Simulation summary

compound, symmetry, system, functional, remark, result, observed
HfSn2S5Se, Cm, -, PBE+D3(BJ), -, V/N 22.9 Å^3/atom, -
diamond-cubic Ge, Fd-3m, "substitutional B dopant, substitution level 1/32", r2SCAN meta-GGA, -, density of states within about 0.4 eV of the Fermi energy 0.132 states/eV per atom, -
4H-Ag(10-10) slab, P6_3/mmc, slab thickness = 5.1 Å, SCC-DFTB (tight binding), doubtful, density of states within about 0.2 eV of the Fermi energy 0.343 states/eV per atom, -
monoclinic SnGeS2Se2, C2/m, -, DFT-LDA, -, formation energy from the elements -0.29 eV/atom, -
tetragonal Sr4BiSb(100) slab, I4mm, slab thickness = 7.5 Å, PET-OMat-S (machine-learned potential), -, surface energy γ 0.41 J m-2, -
monoclinic CsYAg8(010) slab, C2/m, slab thickness = 9.4 Å, DFT (PBE), -, WF 3.59 eV, -
gamma-Si3N4, -, -, PET-OMAD-S (machine-learned potential), -, formation energy from the elements -1.18 eV/atom, "formation enthalpy -776 kJ/mol (powder, oxide melt drop solution calorimetry)"
Zn, -, "thin (0001)-oriented layer, approximately 7 Å thick", PBEsol+SOC, -, WF 4.52 eV, -
HfTiGe2Si2, F222, "neutral C interstitial, 36-atom cell, from the pure elements", DFT (PBEsol), -, ΔE_f 1.58 eV, -
Nowotny–Juza LiZnP, -, -, WC, -, V/N 15.5 Å^3/atom, volume 16.08 Å³/atom (diffraction)
tetragonal ZnCdTe2, P-4m2, -, bond-order (force field), -, bulk modulus B 45 GPa, -
YAlO3, Imma, "neutral Y vacancy, 40-atom cell, from the pure elements", DFT (PBEsol), -, ΔE_f 12.86 eV, -
monoclinic MnSe, C2/m, "neutral N interstitial, +2% biaxial strain in the (11-20) plane, 36-atom supercell", HSE06 hybrid DFT, doubtful, net spin magnetization integrated over the cell 0.500 μB; highest spin magnetic moment among all atomic sites 4.416 μB, -
trigonal Nb2W2S7Se, P3m1, "neutral S-site vacancy (site 4 of 7), 36 atoms per supercell, pure elements as reference", DFT-LDA, doubtful: it includes the strain energy of another functional's geometry, ΔE_f 4.10 eV, -
HfTiSi3Ge, Cm, "neutral Si vacancy (next to 1 Ge, 1 Si and 4 Ti), 24-atom cell, from the pure elements", r2SCAN meta-GGA, -, ΔE_f 0.50 eV, -
trigonal ScInGa2O6(10-10) slab, P-3m1, slab thickness = 11.5 Å, DFT (PBE), -, calculated bandgap energy 1.91 eV, -
trigonal CdZnO2, P3m1, -, DFT (PBE), -, a-axis lattice constant 3.440 angstrom; c 11.37 angstrom, -
rhombohedral ScGaO3, R32, -, DFT (PBE), doubtful: it includes the strain energy of another functional's geometry, formation energy from the elements -2.61 eV/atom, -
tetragonal ZrO2(100) slab, -, slab thickness = 5.4 Å, vdW-DF, -, ionization potential (IP) 5.11 eV, -
Mg2ZnO3, Immm, "(010) surface, 8.5 Å film", DFT-LDA, -, conduction band minimum below the vacuum level 2.92 eV, -
ScGaAl2O6, R3, -, r2SCAN meta-GGA, -, modulus of rigidity (Hill average) 111.8 GPa; aggregate Young's modulus Y (VRH) 287.7 GPa; stiffness matrix element C11 408.4 GPa; stiffness matrix element C12 173.9 GPa; stiffness matrix element C13 123.2 GPa; stiffness matrix element C33 368.7 GPa, -
w-BN(11-20) slab, P6_3mc, slab thickness = 5.1 Å, r2SCAN meta-GGA, -, surface energy γ 2.29 J m-2, -
orthorhombic TiPtSiGe(100) slab, Pmn2_1, slab thickness = 5.4 Å, r2SCAN meta-GGA, -, density of states within about 0.2 eV of the Fermi energy 0.571 states/eV per atom, -
orthorhombic GeSiO4, Cmmm, -, PBE+D3(BJ), -, calculated lowest direct band-gap energy E_dir 2.851 eV, -
Al2TeSe, R3m, "sheet, 1 layer", DFT-LDA, doubtful, ionization potential (IP) 5.40 eV, -
Si5Ge3Sn2, R3m, -, r2SCAN meta-GGA, -, a-axis lattice constant 4.057 angstrom; c 49.76 angstrom, -
orthorhombic TiVGe4(110) slab, F222, slab thickness = 8.5 Å, DFT (PBEsol), -, density of states within about 0.2 eV of the Fermi energy 0.601 states/eV per atom; electron spin polarization in an energy window around E_F 11.46 %; highest spin magnetic moment among all atomic sites 1.213 μB, -
monoclinic ScSb3Te6, Cm, "neutral Te-site vacancy (site 3 of 6), supercell of 30 atoms", DFT-LDA, -, calculated largest spacing between adjacent energy levels near the Fermi level 0.216 eV; calculated HOMO-LUMO energy gap ΔE_HL 0.000 eV, -
orthorhombic CdZnSeS, I2_12_12_1, "substitutional Br impurity at the S site, substitution level 1/8", PBE+D3(BJ), doubtful: it includes the strain energy of another functional's geometry, substitution energy 1.11 eV, -
rhombohedral GaAlO3, R-3, "neutral Al-site vacancy, supercell of 40 atoms", DFT (PBEsol), -, net spin magnetization integrated over the cell 3 μB; highest spin magnetic moment among all atomic sites 0.338 μB, -
tetragonal Rb3TaO8, I-42m, "substitutional F impurity at the O site (site 1 of 2), substitution level 1/16", DFT-LDA, -, average distance from the dopant site to its nearest neighbor 2.034 angstrom; ΔV/V (per-atom volumes) 5.322 %, -
WMoC2, Imm2, "(100) surface, 8.8 Å film", DFT (PBE), -, density of states within about 0.2 eV of the Fermi energy 0.427 states/eV per atom, -